{"compound": "Mg2Cd4SSe5", "space_group": "P3m1", "method": "r2SCAN+rVV10", "volume [Å³ per atom]": 27.0}
{"compound": "monteponite (cadmium(II) oxide)", "method": "DFT (r2SCAN)", "volume [Å³ per atom]": 13.0, "measured": "volume = 12.95 Å³/atom (diffraction)"}
{"compound": "FeNiB2", "space_group": "Pmc21", "method": "DFT (PBEsol)", "volume [Å³ per atom]": 7.7}
{"compound": "HfSnGe4Si2O16", "space_group": "Cm", "method": "DFT (PBE)", "volume [Å³ per atom]": 10.1}
{"compound": "3R-MoS2", "space_group": "R3m", "method": "r2SCAN+rVV10", "volume [Å³ per atom]": 18.0, "measured": "volume = 17.68 Å³/atom (diffraction)"}
{"compound": "PtPdGeSi", "space_group": "Pmn21", "method": "SevenNet-l3i5 (machine-learned potential)", "volume [Å³ per atom]": 16.1}
{"compound": "γ-ferrous orthosilicate", "method": "CHGNet 0.3.0 (machine-learned potential)", "volume [Å³ per atom]": 10.5, "measured": "volume = 9.98 Å³/atom (293 K, diffraction)"}
{"compound": "cubic BTO", "method": "MACE-MPA-0 (machine-learned potential)", "volume [Å³ per atom]": 13.1, "measured": "volume = 13.61 Å³/atom (diffraction)"}
{"compound": "Rb2K3Cl5", "space_group": "C2/m", "method": "DFT (PBEsol)", "volume [Å³ per atom]": 27.3}
{"compound": "Na4Ag3AuTe2Se2", "space_group": "Fmm2", "method": "PET-MAD-S 1.6 (machine-learned potential)", "volume [Å³ per atom]": 23.7}
{"compound": "BaSrHf2O6", "space_group": "Imm2", "method": "PW91", "volume [Å³ per atom]": 14.5}
{"compound": "Co4HfZrSi2Ge2", "space_group": "Amm2", "method": "DFT (PBEsol)", "volume [Å³ per atom]": 13.7}